Computed values

rock-salt PbTe (space group Fm-3m) by r2SCAN meta-GGA => cell volume per atom 34.7 Å^3/atom [measured: volume = 29.18 Å³/atom (diffraction)]
hexagonal sodium antimonide, biaxially strained by -2% in the (0001) plane by r2SCAN meta-GGA => cell volume per atom 27.9 Å^3/atom [measured: unstrained Na3Sb (P63/mmc): volume = 29.48 Å³/atom (diffraction)]
half-Heusler HfNiSi, at 8 GPa by DFT (PBEsol) => cell volume per atom 14.9 Å^3/atom
rock-salt ZnO (space group Fm-3m) by DFT-LDA => cell volume per atom 9.3 Å^3/atom [measured: ZnO (P63mc): volume = 11.90 Å³/atom (293 K, diffraction)]
AlBP2 (space group P3m1), biaxially strained by +1% in the (11-20) plane by DFT (PBEsol) => cell volume per atom 16.0 Å^3/atom
MoWC2 (space group P-6m2) by r2SCAN meta-GGA => cell volume per atom 10.4 Å^3/atom
rhombohedral potassium niobate (space group R3m), at 2 GPa by optB88-vdW => cell volume per atom 13.1 Å^3/atom [measured: KNbO3 (P4mm) at ambient pressure: volume = 12.98 Å³/atom (diffraction)]
CSi3 (space group R3m) by SCAN => cell volume per atom 14.6 Å^3/atom
LaRu2Si2 (space group I4/mmm) by PW91 => cell volume per atom 18.0 Å^3/atom
chlorargyrite (silver chloride) by DFT (PBEsol) => cell volume per atom 20.2 Å^3/atom [measured: volume = 21.33 Å³/atom (diffraction)]
Ruddlesden-Popper barium orthostannate, ε_[001] = -0.8%, uniaxial by rigid-ion Morse (force field) => cell volume per atom 16.3 Å^3/atom [measured: unstrained Ba2SnO4 (I4/mmm): volume = 16.17 Å³/atom (diffraction)]
face-centered cubic palladium, at 10 GPa by r2SCAN meta-GGA => cell volume per atom 14.2 Å^3/atom [measured: Pd (Fm-3m) at ambient pressure: volume = 14.75 Å³/atom (diffraction)]
AgMo (space group P4/nmm) by AM05 => cell volume per atom 16.2 Å^3/atom
boron nitride (space group P-6m2), biaxially strained by -1.5% in the (0001) plane by DFT-LDA => cell volume per atom 8.1 Å^3/atom [measured: unstrained BN (F-43m): volume = 5.91 Å³/atom (diffraction)]
zinc-blende gallium antimonide (space group F-43m), at 2 GPa by PET-MAD-S 1.6 (machine-learned potential) => cell volume per atom 27.9 Å^3/atom
Ba (space group Im-3m), -1.2% uniaxial strain along [111] by r2SCAN meta-GGA => cell volume per atom 64.6 Å^3/atom [measured: unstrained Ba (Im-3m): volume = 62.50 Å³/atom (5 K, diffraction)]
zinc-blende cadmium sulfide, at 4 GPa by DFT (PBE) => cell volume per atom 24.5 Å^3/atom [measured: CdS (F-43m) at ambient pressure: volume = 24.81 Å³/atom (diffraction)]
Hf2TaNbC4 (space group P4/mmm) by DFT (PBE) => cell volume per atom 11.8 Å^3/atom
B2 TiOs (space group Pm-3m) by DFT (PBE) => cell volume per atom 14.8 Å^3/atom [measured: volume = 14.61 Å³/atom (diffraction)]
silicon carbide (space group Imm2) by DFT (PBE) => cell volume per atom 11.4 Å^3/atom [measured: SiC (27-layer polytype, R3m): volume = 10.34 Å³/atom (diffraction)]
rock-salt lanthanum arsenide by DFT (PBEsol) => cell volume per atom 28.5 Å^3/atom [measured: volume = 28.72 Å³/atom (diffraction)]
fluorite-type cobalt disilicide, at 5 GPa by MACE-MPA-0 (machine-learned potential) => cell volume per atom 12.7 Å^3/atom [measured: CoSi2 (Fm-3m) at ambient pressure: volume = 12.87 Å³/atom (diffraction)]
Y4SeS3 (space group Pm-3m) by DFT-LDA => cell volume per atom 20.6 Å^3/atom
cubic mercuric fluoride, ε_[111] = -1.6%, uniaxial by DFT (PBEsol) => cell volume per atom 14.2 Å^3/atom [measured: unstrained HgF2 (Fm-3m): volume = 14.17 Å³/atom (diffraction)]
C54 TiSi2 (space group Fddd) by DFT (PBEsol) => cell volume per atom 13.8 Å^3/atom [measured: volume = 14.14 Å³/atom (diffraction)]
TiPdGe (space group F-43m), at 20 GPa by DFT (PBEsol) => cell volume per atom 15.3 Å^3/atom [measured: TiPdGe (P-62m) at ambient pressure: volume = 15.52 Å³/atom (293 K, diffraction)]
silver gallium telluride (space group I-42d) by PET-OMAD-S (machine-learned potential) => cell volume per atom 30.0 Å^3/atom [measured: volume = 29.51 Å³/atom (diffraction)]
K8SeS3 (space group Pm-3m) by PET-OMAD-S (machine-learned potential) => cell volume per atom 33.8 Å^3/atom
sodium oxide (space group Fm-3m), at 5 GPa by rev-vdW-DF2 => cell volume per atom 13.0 Å^3/atom [measured: Na2O (Fm-3m) at ambient pressure: volume = 14.25 Å³/atom (diffraction)]
antiperovskite Sr3NSb (space group Pm-3m) by DFT-LDA => cell volume per atom 26.2 Å^3/atom
gallium-I, ε_[100] = +0.5%, uniaxial by DFT (PBE) => cell volume per atom 20.7 Å^3/atom [measured: unstrained Ga (Cmce): volume = 19.59 Å³/atom (diffraction)]
SiTaC2 (space group R-3m) by r2SCAN meta-GGA => cell volume per atom 9.8 Å^3/atom